Simulation summary

PBE run on Fe3Ni [Pm-3m], on the lattice of Fe3Pd finished: density of electronic states g(E) within roughly 0.2 eV on either side of the Fermi level = 1.284 states/eV per atom, mean carrier speed at the Fermi energy = 2.675 10⁵ m/s, spin polarisation in the vicinity of the Fermi level = -74.61 %, largest local magnetic moment (spin contribution) = 2.720 μ_B
Tersoff (force field) run on Si₃Ge₅ [Pmm2], +1.5% biaxial strain in the (100) plane finished: atomic volume = 22.1 A^3/atom
PBE run on BiAu₂ [P6₃/mmc] finished: density of electronic states g(E) within roughly 0.2 eV on either side of the Fermi level = 0.377 states/eV per atom
PBE+D3(BJ) run on Sn₃TiS₄Se₄ [P3m1], +2% uniaxial strain along [0001], other dimensions held finished: calculated VBM–CBM gap = 0.18 eV
PBE run on SnMg₂GeN₄ [Pc], +2% biaxial strain in the (001) plane finished: calculated min. direct gap = 1.757 eV
WC run on tetragonal rutile vanadium dioxide, +2.4% biaxial strain in the (001) plane, other dimensions held finished: density of electronic states g(E) within roughly 0.2 eV on either side of the Fermi level = 0.521 states/eV per atom, spin polarisation in the vicinity of the Fermi level = 93.77 %, largest local magnetic moment (spin contribution) = 1.020 μ_B
r2SCAN run on LaPd2In [P63/mmc], at 8 GPa finished: atomic volume = 20.5 A^3/atom [experimental value: LaPd2In (P63/mmc) at ambient pressure: volume = 21.84 Å³/atom (293 K, diffraction)]
PBE run on VScAs₂ [R-3m], +0.8% biaxial strain in the (0001) plane finished: calculated VBM–CBM gap = 0.00 eV
PBE run on Si₂GeO₆ [C2], +3% biaxial strain in the (001) plane, other dimensions held (remark: doubtful) finished: hole effective mass m_h* harmonically averaged over directions = 3.425 m0
r2SCAN run on Co3Zn2O8 [P63mc], +0.5% biaxial strain in the (0001) plane finished: atomic volume = 9.8 A^3/atom
MS2 run on Al₄Pt₃Ir [Pm] (remark: doubtful: it includes the strain energy of another functional's geometry) finished: E_f = -0.86 eV/atom
CHGNet 0.3.0+D3(BJ) (machine-learned potential) run on Zn₈S₂Se₃Te₃ [Pm], -4.5% biaxial strain in the (001) plane finished: energy relative to the unstrained structure = 21.00 meV per atom, half-trace of the in-plane stress tensor (compression negative) = -3.055 GPa
LDA run on wurtzite cadmium(II) sulfide [P6₃mc] finished: Voigt–Reuss–Hill shear modulus = 17.97 GPa, Young's modulus (Voigt–Reuss–Hill average) = 49.32 GPa, single-crystal elastic constant C11 = 88.93 GPa, single-crystal elastic constant C12 = 54.47 GPa, single-crystal elastic constant C13 = 47.43 GPa [experimental value: shear modulus = 15 GPa (hexagonal, 293 K, polycrystal average from single-crystal data), Young's modulus = 45 GPa, C11 = 83.1 GPa (greenockite, single crystal, 298 K, constant electric field), C12 = 58.1 GPa (hexagonal, single crystal), C13 = 46.16 GPa (hexagonal, single crystal, 298 K)]
PBE run on Gd3InC [Pm-3m] finished: mass per unit volume = 8.051 g/cm³, mean NN distance = 2.696 angstrom, a = 4.979 angstrom, average In-site bond length (12 nearest neighbors) = 3.521 angstrom [experimental value: a = 4.953 Å (cubic antiperovskite)]
PBE+D3(BJ) run on α-lithia, +1% biaxial strain in the (111) plane finished: energy relative to the unstrained structure = 0.964 meV per atom, half-trace of the in-plane stress tensor (compression negative) = 1.994 GPa
PET-MAD-S 1.6+D3(BJ) (machine-learned potential) run on AlBNSb [P-6m2] finished: E_f = 0.28 eV/atom
LDA run on Sn₂GeSi [Pmm2] finished: S-wave velocity of the polycrystalline material = 2.550 km/s, Debye temperature from elastic constants = 281.9 K
PBEsol run on BiLiO₂ [I4₁/amd] finished: atomic volume = 13.3 A^3/atom [experimental value: BiLiO2 (Ibam): volume = 14.51 Å³/atom (diffraction)]
PET-MAD-S 1.6 (machine-learned potential) run on δ-titanium dihydride [Fm-3m], +2.4% uniaxial strain along [111] finished: atomic volume = 7.3 A^3/atom [experimental value: unstrained TiH2 (Fm-3m): volume = 7.42 Å³/atom (diffraction)]
PBEsol run on KFeF3 [P4/mmm], +3% shear strain between [001] and [110] finished: mean NN distance = 2.210 angstrom, shortest K–neighbor distance in the first coordination shell = 2.872 angstrom, longest K–X distance (X = first-shell neighbor) = 2.933 angstrom
PBE run on Ru2PS2Br [P21] (remark: doubtful: the average over energy may be far from the value at the Fermi level itself, and can even change the other way) finished: density of electronic states g(E) within roughly 0.4 eV on either side of the Fermi level = 0.206 states/eV per atom
SevenNet-0 (machine-learned potential) run on ZnHgSe₂ [P3m1] finished: K_0 = 47 GPa
PBEsol run on SnSi3C2Ge2 [Pmm2], +2.4% biaxial strain in the (100) plane, other dimensions held finished: density of electronic states g(E) within roughly 0.2 eV on either side of the Fermi level = 0.239 states/eV per atom, energy relative to the unstrained structure = 13.68 meV per atom, half-trace of the in-plane stress tensor (compression negative) = 5.436 GPa
PET-OMat-S (machine-learned potential) run on NbSiC₂ [R3m] finished: frequency of the lowest Γ-point optical mode (negative values denote imaginary frequencies) = 148.9 cm-1
PBE+U run on MnBi₂PdO₆ [C2/c] finished: a = 9.825 angstrom, b-axis lattice constant = 5.706 angstrom, lattice constant c = 10.10 angstrom, ∠(a, c) of the conventional cell = 109.5 °
LDA run on Sn₂Sb₂O₅ [P-3m1] finished: E_f = -0.92 eV/atom
PET-OMat-S (machine-learned potential) run on AlB3P4 [Imm2] (remark: doubtful: it includes the strain energy of another functional's geometry) finished: E_f = 0.23 eV/atom
SevenNet-0 (machine-learned potential) run on AlScCu₂O₄ [P2/m] (remark: without LO-TO splitting) finished: highest-frequency Γ mode without LO–TO splitting = 683 cm-1
r2SCAN run on SnSiO₄ [I4₁/amd] finished: effective mass of electrons = 0.29 m0
WC run on Rb3NbO8 [I-42m] (remark: doubtful: it includes the strain energy of another functional's geometry) finished: E_f = -1.45 eV/atom
MS2 run on AgGeN [P6₃mc] (remark: doubtful) finished: density of electronic states g(E) within roughly 0.2 eV on either side of the Fermi level = 0.047 states/eV per atom
SevenNet-0 (machine-learned potential) run on AlGa₄As₅ [Imm2], +1.5% uniaxial strain along [010] finished: atomic volume = 23.9 A^3/atom